With PET-OMAD-S (machine-learned potential), we obtain for Ir1 Rb1 Se2 (space group #166) a volume of 23 Å^3/atom. With MEAM (force field), we obtain for Pt2Mo-type VNi2 (space group Immm) (+0.8% biaxial strain in the (010) plane) (remark: doubtful: it relaxed to a cell whose proportions differ from the given one's by over 8%) a volume of 12 Å^3/atom. Experimentally, unstrained VNi2 (Immm) has a volume of 11.57 Å³/atom (diffraction). With PBEsol, we obtain for Be2 Cd1 Hg1 Se4 (space group #82) a volume of 22 Å^3/atom. With EAM (force field), we obtain for Al2 Pt1 Ti1 (space group #123) (remark: doubtful: it relaxed to a cell whose proportions differ from the given one's by over 8%) a volume of 16 Å^3/atom. Calculations on Mo9 Ta2 Ti1 (space group #71) with HSE06 yield a volume of 16 Å^3/atom. Calculations on Hf1 Pt1 S3 Se1 (space group #8) with r2SCAN+rVV10 yield a volume of 22 Å^3/atom. With PBEsol, we obtain for Br4 Cr1 Rb2 (space group #139) a volume of 32 Å^3/atom. Calculations on Au2 K1 (space group #74) with r2SCAN+SOC yield a volume of 25 Å^3/atom. In experiments on Au2 K1 (P63/mmc), the volume is 22.34 Å³/atom (diffraction). With PBEsol, we obtain for LiO (space group P-62m) (+2% uniaxial strain along [1-100]) a volume of 8 Å^3/atom. Experimentally, unstrained LiO (P63/mmc) has a volume of 8.47 Å³/atom (diffraction). Calculations on Ag1 As1 In2 S2 (space group #119) (at p = 1 GPa) with PBEsol yield a volume of 25 Å^3/atom. With vdW-DF2, we obtain for Ag2 Pd3 Pt3 (space group #10) a volume of 18 Å^3/atom. With PBEsol, we obtain for K2 Pt1 S2 (space group #36) a volume of 24 Å^3/atom. Measurements on K2 Pt1 S2 (Immm) find a volume of 23.82 Å³/atom (diffraction). With OFR2, we obtain for L12 FePd3 (space group #221) ((110) plane strained biaxially by +1.5%) a volume of 14 Å^3/atom. Calculations on Br3 K1 Sn1 (space group #161) with r2SCAN yield a volume of 39 Å^3/atom. With HISS, we obtain for As2 Au1 In3 Te2 (space group #115) (at p = 6 GPa) a volume of 28 Å^3/atom. With MS0, we obtain for Na1 Sb1 Se2 (space group #166) ((11-20) plane strained biaxially by -1.5%) a volume of 25 Å^3/atom. With PET-MAD-S 1.6 (machine-learned potential), we obtain for Ba2 Cu3 S5 (space group #65) ((001) plane strained biaxially by +3%) a volume of 25 Å^3/atom. Calculations on wurtzite BP (space group #186) with HSE06 yield a volume of 12 Å^3/atom. Experiment gives BP (F-43m) a volume of 11.68 Å³/atom (diffraction). Calculations on CdHg3Se4 (space group R3m) (at 0.5 GPa) with GAM yield a volume of 32 Å^3/atom. Calculations on Lu1 Se4 Ta1 (space group #13) with PBEsol yield a volume of 24 Å^3/atom. Calculations on L12 CrNi3 with PBEsol yield a volume of 11 Å^3/atom. Calculations on As1 In4 N3 (space group #156) with PET-OMat-S (machine-learned potential) yield a volume of 19 Å^3/atom. With rVV10, we obtain for Mo1 Te6 V2 (space group #12) a volume of 26 Å^3/atom. Calculations on BaCa2Pb3S6 (space group C2/m) with PET-MAD-S 1.6+D3(BJ) (machine-learned potential) yield a volume of 26 Å^3/atom. With r2SCAN, we obtain for Al1 Ga1 Ge2 O8 Sr1 (space group #143) a volume of 15 Å^3/atom. With PBEsol, we obtain for Ag1 Cs1 Mg1 Te2 (space group #119) a volume of 32 Å^3/atom. With AM05, we obtain for Au2 Ga1 In1 La2 Zn4 (space group #21) a volume of 20 Å^3/atom. Calculations on Fe1 Ga1 (space group #221) with r2SCAN yield a volume of 13 Å^3/atom. As measured, Fe1 Ga1 (R-3m) has a volume of 13.33 Å³/atom (diffraction). Calculations on N3 W1 Y1 (space group #40) with PET-OMAD-S (machine-learned potential) yield a volume of 15 Å^3/atom. With PBEsol, we obtain for ordered Sc0.875In0.125N (space group #123) a volume of 11 Å^3/atom. With r2SCAN, we obtain for AlNbO4 (space group F-43m) a volume of 24 Å^3/atom. With HSE06, we obtain for RbGaC2O6 (space group R-3) a volume of 13 Å^3/atom.